Computed values

GGA-PBEsol predicts that Hf3Pt3Ge2C in I-4m2 (with the lattice vectors of Ti3Pt3Ge2C) (remark: without LO-TO splitting) has a top zone-centre optical mode of 327 cm⁻¹. LDA gives TaGeAs in P3212 a D(E) averaged from about 0.4 eV below to about 0.4 eV above E_F of 0.429 states/eV per atom and a ΔH_mix relative to TaGe2 (P6222) and TaAs2 (P6222) of 5.326 meV atom⁻¹. r²SCAN predicts that TlInCd2F4Cl2 in I4mm (at 1 GPa) has a unit cell dimension a of 6.237 angstrom, a lattice parameter c of 10.62 angstrom, a ρ of 5.554 g/cm3, an average nearest-neighbour interatomic distance of 2.398 angstrom, a min. Cd–1NN distance of 2.229 angstrom and a largest Cd–ligand distance in the first coordination shell of 2.520 angstrom. r²SCAN predicts that TaGa2Al3 in P-4m2 has a formation enthalpy of -0.1 eV/atom. PET-OMAD-S (machine-learned potential) predicts that Mg4Cu4SnSb3 in P-43m has a volume of 19 Å3/atom. r²SCAN predicts that Ca2CdSeO6 in R-3 has a formation enthalpy of -1.9 eV/atom. HSE06 gives Ir2CuZn in P4mm (under uniaxial strain of -0.75% in the [100] direction) a calculated VBM–CBM gap of 0.0 eV. HSE06 predicts that rock-salt cesium bromide in Fm-3m has a calculated lowest direct band-gap energy E_dir of 5.372 eV. When CsBr (Pm-3m) is measured, the band gap is 7.3 eV. r²SCAN predicts that Al4NP2Bi in Pmm2 (on the lattice of Ga4NP2Bi) has a D(E) averaged from about 0.2 eV below to about 0.2 eV above E_F of 0.261 states/eV per atom. LDA predicts that gallium niobate in I-4 has a volume of 25 Å3/atom. In experiments on GaNbO4 (C2), the volume is 12.59 Å³/atom (diffraction). GGA-PBEsol gives Sc2InN3 in Immm (P = 10 GPa) (remark: without LO-TO splitting) a top zone-centre optical mode of 581 cm⁻¹. r²SCAN gives Ti3Si in Pm-3m (remark: doubtful: the average over energy may be far from the value at the Fermi level itself, and can even change the other way) a D(E) averaged from about 0.2 eV below to about 0.2 eV above E_F of 1.014 states/eV per atom. GGA-PBEsol gives Ca4MgTe5 in Immm ((001)-plane biaxial strain: +2%) a volume of 31 Å3/atom. r²SCAN gives Au2Cu2SnSb in I4mm a lowest q = 0 optical phonon frequency ν_opt (minus sign if imaginary) of 10.70 cm⁻¹. rigid-ion Morse (force field) predicts that CaTiSnO5 in C2/c has a max. Γ phonon freq. (computed cell) of 859.2 cm⁻¹. HSE06 gives tetragonal YC2 in I4/mmm (-2% biaxial strain in the (001) plane) a volume of 13 Å3/atom. Experiment gives unstrained YC2 (I4/mmm) a volume of 13.95 Å³/atom (diffraction). r²SCAN+rVV10 predicts that Ba2SrMgS4 in Cmmm (remark: doubtful: it includes the strain energy of another functional's geometry) has a formation enthalpy of -2.1 eV/atom. MS0 gives Cu2InGaS4 in I-4 a volume of 20 Å3/atom. HSE06 predicts that CoPSe in P213 has a calculated lowest direct band-gap energy E_dir of 2.085 eV. SCAN predicts that CsKMg2As2 in P4mm (with the lattice vectors of CsKMg2P2) has a calculated VBM–CBM gap of 1.7 eV. r²SCAN+rVV10+SOC predicts that Sn5S2Se3 in I4/mmm has a volume of 26 Å3/atom. GGA-PBEsol gives PdAgC2 in P6_3/mmc a formation enthalpy of 1.7 eV/atom. PBEsol+SOC predicts that Ti2Ru in P-3m1 has a net magnetic moment μ of 0.3 μ_B/atom. HSE06 gives YZnNiSn2 in I-4m2 a D(E) averaged from about 0.2 eV below to about 0.2 eV above E_F of 0.184 states/eV per atom.